We ran PET-MAD-S 1.6 (machine-learned potential) on BInP₂ (P-4m2) and found that its K0 is 102 GPa.
We ran rev-vdW-DF2 on PbSnTeSe (P4/mmm) and found that its atomic volume is 32.3 Å³ per atom.
We ran DFT-LDA on fluorite-type strontium chloride (Fm-3m) and found that its isotropic shear modulus μ (Hill approximation) is 15.53 GPa, its Hill Young's modulus EH is 41.75 GPa, its elastic constant C11 is 80.05 GPa, its elastic constant C12 is 26.88 GPa, its elastic constant C44 is 10.67 GPa and its νH is 0.344. As measured, it has a shear modulus of 14.34 GPa (fluorite, single crystal, 300 K, isotropic Hill average from single-crystal elastic constants, ultrasonic pulse), a C11 of 68 GPa (fluorite, single crystal, 300 K, ultrasonic), a C12 of 16.4 GPa, a C44 of 9.72 GPa and a Poisson's ratio of 0.292.
When a sheet of AsSbSe2Te (two layers, turned 180°, Se over Se) is calculated with PBE+D3(BJ) (remark: doubtful), the electron affinity is 4.86 eV.
When a 2D form of ordered In₀.₅Ga₀.₅S₀.₅Te₀.₅ (bilayer, 0° twist, S atop Ga) is calculated with DFT-LDA (remark: doubtful), the E_vac − E_VBM is 4.99 eV.
We ran PBE+D3(BJ) on a 2D form of ordered GaTe₀.₅Se₀.₅ (2L, θ = 180°, Se-over-hollow registry) (remark: doubtful) and found that its E_vac − E_VBM is 4.80 eV.
When ordered Cd₀.₅Zn₀.₅Se₀.₅S₀.₅ (R3m) is calculated with HSE06@PBE, the calculated band gap is 1.52 eV. In the lab, Cd0.5Zn0.5Se0.5S0.5 (wurtzite, P63mc) shows a band gap of 2.45 eV (film, 300 K, optical transmission).
When ordered Cs₀.₅K₀.₅AlF₄ (P-4m2) (2:2 superlattice) is calculated with rSCAN (remark: doubtful: it includes the strain energy of another functional's geometry), the ΔEf is -3.54 eV atom⁻¹.
When Sc₂NbVSi₄ (Pm) (1:1 superlattice) is calculated with revPBE, the calculated band gap is 0.00 eV.
When Mg₆O₄SeS (P-3m1) (1:1 superlattice) is calculated with SCAN (remark: doubtful: it includes the strain energy of another functional's geometry), the ΔEf is -2.27 eV atom⁻¹.
When Al4PAs2Sb (Amm2) is calculated with DFT (PBE), the ΔEf is -0.39 eV atom⁻¹.
We ran r2SCAN meta-GGA on ordered NiPtGe₀.₅Si₁.₅ (Pm) (1:1 superlattice) (remark: doubtful: it includes the strain energy of another functional's geometry) and found that its ΔEf is -0.53 eV atom⁻¹.